First-principles data

crystal; space group; case; method; remark; result; lab value
Ag2ZnSiS2Se2; C2; -; PET-MAD-S 1.6 (machine-learned potential); -; E_form -0.53 eV atom⁻¹; -
LiCdCl3; #12; -; r2SCAN+D3(BJ); -; "density 3.075 g cm⁻³; ⟨d_NN⟩ 2.435 Å; unit-cell parameter a 12.58 Å; b 3.764 Å; cell parameter along the c axis 10.31 Å; conventional-cell β 92.25 deg"; -
PtPd2Au; #123; -; r2SCAN+SOC; -; E_form -0.06 eV atom⁻¹; -
SrHg2InBi; #12; -; LAK; doubtful; density of states N(E) averaged over approximately E_F ± 0.2 eV 0.177 states/eV per atom; -
LuCu6Se8; #225; -; optB86b-vdW; doubtful: it includes the strain energy of another functional's geometry; E_form -0.22 eV atom⁻¹; -
CsK2RhO2; #139; +1% biaxial strain parallel to (001); hybrid DFT (HSE06); -; magnetic moment per atom 0.33 μB per atom; -
Ge5Si4C; #44; P = 10 GPa; GFN1-xTB (tight binding); -; theoretical bandgap 0.00 eV; -
WV2C; #63; -; MS-B86bl; -; density of states N(E) averaged over approximately E_F ± 0.2 eV 0.456 states/eV per atom; -
AuCuBi2O2S2; #115; -; rev-vdW-DF2; without LO-TO splitting; highest optical phonon frequency at Γ 429 cm⁻¹; -
FeMg6Ge2; P-62m; -3% biaxial strain in the (11-20) plane; BEEF-vdW; -; magnetic moment per atom 0.17 μB per atom; -
Co2PtCu2Al3; #25; -; MS-PBEl; doubtful: it includes the strain energy of another functional's geometry; E_form -0.42 eV atom⁻¹; -
KPtO6I; #149; -; DFT-PBEsol; without LO-TO splitting; highest optical phonon frequency at Γ 648 cm⁻¹; -
IrPt2PdSi4; #6; -; DFT (LDA); -; density of states N(E) averaged over approximately E_F ± 0.2 eV 0.224 states/eV per atom; -
NaHS; Cmme; -; r2SCAN+D3(BJ); doubtful; orientationally averaged effective hole mass (harmonic average) 1.380 m_e; -
SrTaAsO6; #149; -; MACE-MPA-0 (machine-learned potential); without LO-TO splitting; highest optical phonon frequency at Γ 732 cm⁻¹; -
NaAc2RuSe6; #225; -; DFT (r2SCAN); not the ground state; magnetic moment per atom 0.28 μB per atom; -
Y2PbC; P63/mmc; -; DFT-PBEsol; -; E_form -0.56 eV atom⁻¹; -
Sr2ZrRuO6; #87; -; DFT (r2SCAN); -; magnetic moment per atom 0.20 μB per atom; -
AgAuZnSiS4; #82; -; MN15; -; theoretical bandgap 3.60 eV; -
MoVGaC; #164; -; DFT (r2SCAN); -; E_form -0.38 eV atom⁻¹; -
MgIn2S3; #164; in the unit cell of MgY2S3; PBEsol+SOC; -; density of states N(E) averaged over approximately E_F ± 0.2 eV 0.367 states/eV per atom; -
MgHf4N5; #71; -; DFT (r2SCAN); doubtful: two programs disagree under PBEsol; E_form -1.82 eV atom⁻¹; -
BaScAgSe3; #11; -; PET-OMat-S (machine-learned potential); -; average volume per atom 26.5 Å³ per atom; -
CH7N7O4; Pc; +1.5% biaxial strain in the (001) plane; B3LYP; -; theoretical bandgap 4.19 eV; -
Hf5Mn4Ru; #123; -; DFT-PBEsol; doubtful; "density of states N(E) averaged over approximately E_F ± 0.2 eV 1.161 states/eV per atom; DOS spin polarization near E_F -15.18 %"; -
Sc6CoNi; #47; +1.2% [010] uniaxial strain; DFT-PBEsol; -; magnetic moment per atom 0.07 μB per atom; -
double perovskite Ba2LuRuO6; -; input cell with Fm-3m symmetry; SOGGA; -; largest single-site spin moment (m_max) 1.835 μB; ordered moment = 2.43 μB (for Ru, with the magnetic form factor of Zr⁺, at 5 K, by neutron diffraction, on a powder)
HfZr3O8; #1; +1.5% biaxial strain in (001), no Poisson relaxation; r2SCAN+rVV10; -; orientationally averaged effective hole mass (harmonic average) 1.836 m_e; -
TaNbIr10; #12; -; hybrid DFT (HSE06); -; lowest q = 0 optical phonon frequency ν_opt (minus sign if imaginary) 101.5 cm⁻¹; -
B2PAs; #156; +1.2% biaxial strain parallel to (0001); HSE06@PBE; -; theoretical lowest direct band-gap energy E_dir 3.050 eV; -
LiCu3ZrTe4; P-43m; -; hybrid DFT (HSE06); -; "theoretical lowest direct band-gap energy E_dir 2.697 eV; median optical transition energy 4.977 eV"; -
Cs4PtO4; #12; -1.5% biaxial strain parallel to (001); BLYP; -; density of states N(E) averaged over approximately E_F ± 0.2 eV 1.283 states/eV per atom; -